Calculated properties

crystal & symmetry & system & method & G [GPa] & modulus of elasticity [GPa] & expt. \\
\hline
trivanadium pentoxide & No. 2 & - & r2SCAN+U & 92 & 241 & - \\
fcc thorium & - & spin-unpolarized & r2SCAN meta-GGA & 41.5 & 99.8 & Th (Fm-3m): Young's modulus 68.9 GPa (298 K); Th (fcc, Fm-3m): shear modulus 28.3 GPa (298 K) \\
Heusler Ni2MnGe & No. 225 & - & r2SCAN meta-GGA & 35 & 99 & - \\
Ho2Fe3Al & R-3m & - & r2SCAN meta-GGA & 57 & 141 & - \\
TaO & Pm-3m & - & DFT (PBEsol) & 179.8 & 446 & - \\
B20 nickel monosilicide & - & - & r2SCAN meta-GGA & 45 & 125 & NiSi (Pnma): Young's modulus 132 GPa (average in polycrystalline thin film) \\
Hf6Fe16Si7 & No. 225 & - & r2SCAN meta-GGA & 69 & 182 & - \\
MnRhSi & Pnma & - & r2SCAN meta-GGA & 77 & 197 & - \\
Mn3Ga2Al2 & No. 12 & - & r2SCAN meta-GGA & 71 & 172 & - \\
MgTi4Co5 & No. 123 & - & r2SCAN meta-GGA & 86 & 212 & - \\
La3AlO6 & No. 36 & - & r2SCAN meta-GGA & 49 & 130 & - \\
Th3PbC2 & No. 194 & - & r2SCAN meta-GGA & 44 & 114 & - \\
Ba5Bi2O2 & No. 123 & - & r2SCAN+rVV10 & 17 & 46 & - \\
ordered Hf0.5Zr1.5C & No. 166 & - & r2SCAN meta-GGA & 65.7 & 169 & - \\
Mn5Al & No. 123 & - & r2SCAN meta-GGA & 58 & 135 & - \\
caesium tetrathiomolybdate & No. 62 & - & r2SCAN+rVV10 & 9 & 23 & - \\
Y2CTe & No. 194 & - & r2SCAN meta-GGA & 61.5 & 151 & - \\
Zr3N & No. 182 & - & r2SCAN meta-GGA & 65 & 170 & - \\
ammonium tetrafluoroaluminate & No. 135 & - & r2SCAN+rVV10 & 37 & 93 & - \\
Sr7Zr(BO3)6 & No. 148 & - & r2SCAN meta-GGA & 38 & 89 & - \\
Ba3(BO3)P & No. 194 & - & r2SCAN meta-GGA & 30 & 75 & - \\
SrAlSi5O2N7 & No. 1 & - & r2SCAN+rVV10 & 74 & 191 & - \\
Gd3CuO6 & No. 36 & - & r2SCAN+U & 51 & 135 & - \\
BaPtH6 & No. 166 & - & r2SCAN meta-GGA & 21 & 53 & - \\
monoclinic lanthanum orthotantalate & - & - & r2SCAN meta-GGA & 60 & 157 & - \\
Al2CS & No. 166 & - & r2SCAN meta-GGA & 27 & 67 & - \\
wurtzite zinc telluride & - & - & r2SCAN meta-GGA & 25 & 64 & ZnTe (F-43m): shear modulus 23.4 GPa, Young's modulus 61 GPa (literature aggregate value) \\
NiRhF6 & R-3 & - & r2SCAN+U & 34 & 82 & - \\
Sr2BeN2 & No. 139 & - & r2SCAN meta-GGA & 31 & 81 & - \\
Ga2GeSe & No. 122 & - & r2SCAN meta-GGA & 36 & 89 & - \\
Li2Cr4Si4O13 & No. 2 & - & r2SCAN+U & 40 & 102 & - \\
LaFe9Si4 & I4/mcm & - & r2SCAN meta-GGA & 64 & 162 & - \\